Simulation summary

With GFN1-xTB (tight binding), we obtain for indium gallium nitride (InGaN2) [No. 156] (remark: without LO-TO splitting) a highest phonon wavenumber at q = 0 (without LO–TO splitting) of 466 cm-1.
Calculations on scandium indium gallium oxide (ScInGa2O6) [No. 164] (biaxial ε∥ = -1%, (10-10) plane) with GGA-PBEsol yield a strain energy Es of 2.193 meV per atom and an average of the two in-plane principal stresses (tension taken as positive) of -2.812 GPa.
Calculations on TiSiO4 [F-43m] (+0.75% biaxial strain in the (001) plane) with GGA-PBE yield a strain energy Es of 0.564 meV per atom and an average of the two in-plane principal stresses (tension taken as positive) of 0.634 GPa.
With MACE-MPA-0 (machine-learned potential), we obtain for iron gallium oxide (Fe3GaO6) [No. 146] (remark: without LO-TO splitting) a highest phonon wavenumber at q = 0 (without LO–TO splitting) of 543 cm-1.
Calculations on cobalt platinum nickel silicide (CoPt2Ni3Si6) [No. 99] with SevenNet-l3i5 (machine-learned potential) (remark: without LO-TO splitting) yield a highest phonon wavenumber at q = 0 (without LO–TO splitting) of 460 cm-1.
Calculations on Sn3Ge2Pb [Imm2] with GGA-PBEsol yield a D_calc of 6.249 g/cm^3, an average distance from each atom to its closest neighbor of 2.693 Å, a unit-cell parameter a of 4.434 Å, a cell length b of 13.39 Å, a cell parameter along the c axis of 6.345 Å and an average nearest-neighbor distance at the 4-coordinate Pb site of 2.792 Å.
With DFT-LDA, we obtain for face-centered cubic Cu a bulk elastic modulus of 202 GPa. Experiment gives it a bulk modulus of 139 GPa (fcc, synchrotron powder XRD under pressure).
With GGA-PBE, we obtain for Si3C [No. 160] (ε_[1-100] = -4.5%, uniaxial) an average transverse strain of 0.566 %.
With GGA-PBE, we obtain for cesium scandium hafnium oxide (CsScHf2O6) [No. 123] (remark: doubtful) an electron band mass of 0.94 m₀.
With GGA-PBE, we obtain for lithium silver chloride (Li4AgCl5) [No. 166] ([11-20] axis strained by +2%, remaining dimensions unchanged) an electron band mass of 0.70 m₀.
With BLYP, we obtain for tantalum niobium phosphide (TaNb2P3) [No. 9] a heat of formation of -0.86 eV atom⁻¹.
Calculations on the Mn-Fe-Co compound MnFeCo2 [No. 10] with GGA-PBEsol yield a magnetic moment of 2.03 μB per atom.
Calculations on the La-Au-Al compound LaAuAl3 [No. 107] (under 3 GPa pressure) with r2SCAN+rVV10 yield a V/N of 20.0 Å³/atom.
With SevenNet-0 (machine-learned potential), we obtain for lead hafnium titanium oxide (Pb2HfTiO6) [No. 123] (remark: without LO-TO splitting) a highest phonon wavenumber at q = 0 (without LO–TO splitting) of 715 cm-1.
Calculations on TaBSn2 [No. 156] with r²SCAN yield a V/N of 20.9 Å³/atom.
Calculations on HgBr [I4/mmm] with DFT-LDA yield a V/N of 27.8 Å³/atom. Measurements on HgBr (I4/mmm) find a volume of 30.00 Å³/atom (diffraction).